{"compound": "BaCd11", "space_group": "I41/amd", "system": "Ag on the Cd site (site 2 of 3), 1 of 22 replaced", "method": "vdW-DF-cx", "remark": "doubtful: the average over energy may be far from the value at the Fermi level itself, and can even change the other way", "density of electronic states g(E) within roughly 0.4 eV on either side of the Fermi level [states/eV per atom]": 0.259}
{"compound": "Ir3Rh", "space_group": "C2/m", "system": "(010) surface, 6.8 Å film", "method": "GGA-PBEsol", "mean distance to the closest neighbouring atom [Å]": 2.580, "height difference between the highest and lowest nuclei in the film [Å]": 5.184, "minimum interatomic distance [Å]": 2.561}
{"compound": "α-quartz silicon dioxide", "space_group": "P3121", "method": "GGA-PBEsol", "enthalpy of formation [eV atom⁻¹]": -2.88, "experiment": "formation enthalpy = -910.9 kJ/mol (298 K, Kubaschewski thermochemical tables)"}
{"compound": "YGaN2", "space_group": "P-4m2", "system": "Sc on the Y site, 1 of 8 replaced", "method": "SevenNet-0 (machine-learned potential)", "ΔE_sub [eV]": -0.61}
{"compound": "Mo4Se4TeS3", "system": "two-dimensional (2D) nanosheet", "method": "GGA-PBEsol", "remark": "doubtful", "electron affinity χ [eV]": 5.23}
{"compound": "SnGe2Si9", "space_group": "P31m", "method": "MACE-MPA-0 (machine-learned potential)", "bulk modulus B0 [GPa]": 82}
{"compound": "Pb6S5Se", "space_group": "P2/m", "method": "GGA-PBE", "remark": "doubtful", "hole effective mass (harmonic mean over directions) [m₀]": 0.140}
{"compound": "zinc-blende tin carbide", "system": "Bi on the Sn site, 1 of 16 replaced", "method": "DFT-LDA", "remark": "doubtful: the moment doesn't fit the electron count, so bands are partly filled on this k-mesh", "theoretical largest gap near EF [eV]": 0.531, "theoretical occupied-unoccupied gap [eV]": 0.000}